First-principles data

ZrRh2Au intermetallic in P4/mmm, on the lattice of ZrRh2Cu | PET-OMat-S (machine-learned potential) | lowest zone-centre optic mode frequency (negative when imaginary) 147.6 cm^-1
Rb2AuI in R3m | PET-OMat-S (machine-learned potential) | shear modulus (VRH average) 4.32 GPa | Hill Young's modulus E_H 11.22 GPa | c11 13.32 GPa | c12 6.76 GPa | c13 6.80 GPa | c33 16.97 GPa
CdIn4P4Se in R3m | GW (G₀W₀@r2SCAN) | computed direct gap E_g,dir 1.202 eV
Lu3ScS4F4 in I4mm | PBE0+SOC | computed band-gap energy 2.7 eV
W4CuAl5 intermetallic in P4/mmm | DFT (r2SCAN) | electronic DOS in a window of about ±0.2 eV centered on the Fermi energy 0.546 states/eV per atom
Ti6PtAu intermetallic in Pm-3 | DFT (r2SCAN) | theoretical density 8.744 g/cm^3 | mean NN distance 2.574 Å | cell parameter a 5.053 Å | ⟨d⟩ from the Au site to its 12 NNs 2.833 Å
ScRhPt2 in P4/mmm, +2% uniaxial strain along [100] | DFT (LDA) | computed band-gap energy 0.0 eV
indium selenide (InSe) in C2/m, -1.5% biaxial strain in the (100) plane | r2SCAN+D3(BJ) (remark: doubtful: it relaxed to a cell whose proportions differ from the given one's by over 8%) | lowest zone-centre optic mode frequency (negative when imaginary) 60.28 cm^-1
RhCu intermetallic in R-3m | hybrid DFT (HSE06) | volume per atom 13 Å³ per atom
BeGeN2 in I-42d | AFQMC | cohesive energy of the solid 5.094 eV atom⁻¹
NaLi2P in Fm-3m | PET-OMat-S (machine-learned potential) | formation energy per atom -0.6 eV atom⁻¹
2H-NbSe2 in P63/mmc | PBEsol+DMFT | maximum long-time d-shell magnetic moment in the paramagnetic phase 0.283 μB | maximum short-time (τ = 0) d-shell moment 1.712 μB | quasi-particle mass in units of the bare band mass 1.203
potassium tantalum oxide (KTaO3) in Pm-3m, +2% uniaxial strain along [111] | hybrid DFT (HSE06) | computed direct gap E_g,dir 4.063 eV | energy relative to the unstrained structure 4.196 meV atom⁻¹ | uniaxial stress (tension positive) 5.545 GPa [lab value: unstrained KTaO3 (Pm-3m): smallest direct gap = 4.15 eV (295 K, spectroscopic ellipsometry)]
rhodium bismuth sulfide (RhBiS) in P2_13 | DFT (r2SCAN) | formation energy per atom -0.5 eV atom⁻¹
tungsten iron cobalt silicide (WFeCoSi) in F-43m, on the lattice of NbFeCoSi | DFT (LDA) | computed band-gap energy 0.0 eV
TaTi3C4 in Pm-3m | hybrid DFT (HSE06) (remark: doubtful: it includes the strain energy of another functional's geometry) | formation energy per atom -1.0 eV atom⁻¹
GdSiO in C2/m, -2% uniaxial strain along [11-20] | r2SCANh | maximum atom-resolved spin moment 6.933 μB | energy relative to the unstrained structure 3.946 meV atom⁻¹ | uniaxial stress (tension positive) -3.562 GPa
CaTlO6I in P312 | DFT (r2SCAN) | lowest zone-centre optic mode frequency (negative when imaginary) 49.15 cm^-1 | average high-frequency dielectric constant 3.679 | long-wavelength refractive index n_∞ averaged over polarisation directions 1.918
scandium lutetium telluride (ScLuTe3) in Cmc2_1 | HSE06+D3(BJ) | computed direct gap E_g,dir 1.032 eV | harmonic mean of the directional hole effective masses 0.297 mₑ
Al in P6/mmm | DFT (PBEsol) (remark: without LO-TO splitting) | maximum zone-center phonon frequency (no LO-TO splitting) 315 cm^-1
Y2In2Se5S in Cm, -4.5% uniaxial strain along [001] | PET-OMat-S+D3(BJ) (machine-learned potential) | volume per atom 27 Å³ per atom
scheelite-type ZrGeO4, -1.6% biaxial strain in the (100) plane | hybrid DFT (HSE06) | lowest zone-centre optic mode frequency (negative when imaginary) 173.0 cm^-1
C49-TiSi2 | r2SCAN+D3(BJ) | volume per atom 14 Å³ per atom [lab value: TiSi2 (Fddd): volume = 14.14 Å³/atom (diffraction)]
W4SeTe7 in Cm, -0.8% uniaxial strain along [001] | rVV10 | volume per atom 26 Å³ per atom
CsLiSnBr5Cl in P1 | r2SCAN+D3(BJ) | electron band mass 0.97 mₑ
SrCu2SiSe2Te2 in C2 | PET-MAD-S 1.6 (machine-learned potential) | lowest zone-centre optic mode frequency (negative when imaginary) 43.31 cm^-1
zirconium tin oxide (Zr3SnO8) in P-43m | DFT (r2SCAN) (remark: without LO-TO splitting) | maximum zone-center phonon frequency (no LO-TO splitting) 726 cm^-1
CsLuTe2 in R-3m | DFT (LDA) | formation energy per atom -1.3 eV atom⁻¹
MgYNO in P4/mmm | HSE12s | computed direct gap E_g,dir 2.341 eV
Lu4Ir2AgAuC2 in I4/mmm, +1.12% shear strain between [100] and [001] | DFT (r2SCAN) | mean NN distance 2.353 Å | shortest Ag nearest-neighbour distance 3.080 Å | maximum first-shell bond length around silver 3.428 Å
InGeSbS in P3m1, on the lattice of InGeAsS | rev-vdW-DF2 (remark: without LO-TO splitting) | maximum zone-center phonon frequency (no LO-TO splitting) 278 cm^-1
HfTiRuPtSb2 in Cc, +2.4% uniaxial strain along [010] | DFT (PBEsol) | lowest zone-centre optic mode frequency (negative when imaginary) 90.55 cm^-1